Computed values

Al3B2P2As3 (R3m) by DFT-PBE => average volume per atom 18.7 A^3/atom
AgBiSeTe (R3m), (11-20)-plane biaxial strain: +1.2% by revPBE+D3(BJ) => average volume per atom 31.3 A^3/atom
wolframite-type FeO4W, (001)-layered antiferromagnetic order by DFT-PBEsol => average volume per atom 10.7 A^3/atom; vs measured: FeO4W (P2/c): volume 11.66 Å³/atom (diffraction)
BPt (P63/mmc) by LAK => average volume per atom 11.2 A^3/atom; vs measured: volume 9.91 Å³/atom (diffraction)
STeZn2 (R3m) by PET-OMat-S (machine-learned potential) => average volume per atom 24.8 A^3/atom
CSi9 (I-4m2) by GFN1-xTB (tight binding) => average volume per atom 19.4 A^3/atom
Cd2Pd (I4/mmm) by optB88-vdW => average volume per atom 18.7 A^3/atom
WMo5 (C2/m), +2% biaxial strain in the (100) plane by DFT-PBEsol => average volume per atom 15.8 A^3/atom
KS3Ta (R3m), 2 GPa by DFT-r2SCAN => average volume per atom 22.7 A^3/atom
wurtzite BN by PET-OMat-S+D3(BJ) (machine-learned potential) => average volume per atom 5.9 A^3/atom; vs measured: BN (F-43m): volume 5.91 Å³/atom (diffraction)
LaSc (P4/mmm) by DFT-PBEsol => average volume per atom 28.7 A^3/atom
Ba3O7Pb2 (I4/mmm) by DFT-PBEsol => average volume per atom 16.7 A^3/atom
InN by PBEsol+D3(BJ) => average volume per atom 15.1 A^3/atom; vs measured: volume 15.39 Å³/atom (diffraction)
AlIn2O6Sc (Cm), [100] axis strained uniaxially by -3% by PET-OMat-S+D3(BJ) (machine-learned potential) => average volume per atom 11.9 A^3/atom
GeSi (P63/mmc) by DFT-r2SCAN => average volume per atom 17.9 A^3/atom
cubic NSc, [110] axis strained uniaxially by -1.2% by DFT-PBEsol => average volume per atom 11.0 A^3/atom; vs measured: unstrained NSc (Fm-3m): volume 11.39 Å³/atom (diffraction)
Ag2Al3Cu3 (C2/m), 2 GPa by DFT-r2SCAN => average volume per atom 14.0 A^3/atom
O8Si3Ti (C2) by DFT-PBEsol => average volume per atom 17.2 A^3/atom
BGaNSb (Pmm2), 3 GPa by rev-vdW-DF2 => average volume per atom 15.7 A^3/atom
Ni, [001] axis strained uniaxially by +1.6% by DFT-PBEsol => average volume per atom 10.4 A^3/atom; vs measured: unstrained Ni (Fm-3m): volume 10.94 Å³/atom (293 K, diffraction)
Co4RuSi10 (R-3m), [0001] axis strained uniaxially by -3% by PET-OMat-S (machine-learned potential) => average volume per atom 13.2 A^3/atom
O6Pb2TiZr (Pmm2) by SevenNet-l3i5 (machine-learned potential) => average volume per atom 14.1 A^3/atom
Ir2Pb2Tl (P-3m1), [0001] axis strained uniaxially by +2.4% by PET-OMat-S (machine-learned potential) => average volume per atom 22.7 A^3/atom
BiS4SbSn (I-4m2), 1 GPa by DFT-PBE => average volume per atom 25.4 A^3/atom